DFT results

compound & space group & system & method & remark & maximum zone-center phonon frequency (no LO-TO splitting) [cm^-1] & measured \\
\hline
InBaSiF & P4/nmm, no. 129 & - & PBEsol & without LO-TO splitting & 280 & - \\
MgBaAsF & P4/nmm, no. 129 & - & r2SCAN & without LO-TO splitting & 321 & - \\
ordered SnPbS0.5SeTe0.5 & Pmm2, no. 25 & - & r2SCAN & without LO-TO splitting & 201 & - \\
A15 Cr3Pt & Pm-3n & at 6 GPa & optB86b-vdW & without LO-TO splitting & 261 & - \\
Cs3FrI4 & Cmmm, no. 65 & - & PET-MAD-S 1.6 (machine-learned potential) & without LO-TO splitting & 61 & - \\
Ga5MoSc2 & I4mm, no. 107 & - & PBEsol & without LO-TO splitting & 302 & - \\
BaSr3Ni4Si4 & I4mm & - & r2SCAN & without LO-TO splitting & 359 & - \\
B2 AlCo & - & +3.6% [110]/[001] shear strain & r2SCAN & without LO-TO splitting & 375 & - \\
SnFeRuZr & F-43m, no. 216 & - & SevenNet-0 (machine-learned potential) & without LO-TO splitting & 181 & - \\
ordered Na0.5Rb0.5O & Imm2, no. 44 & - & PBEsol & without LO-TO splitting & 835 & - \\
orthorhombic BaF2 & Pnma & - & PBEsol & without LO-TO splitting & 337 & BaF2 (fluorite, Fm-3m): highest zone-centre phonon = 240.9 cm⁻¹ (single crystal, 300 K, Raman spectroscopy) \\
Ir5W3 & Amm2, no. 38 & - & r2SCAN & without LO-TO splitting & 204 & - \\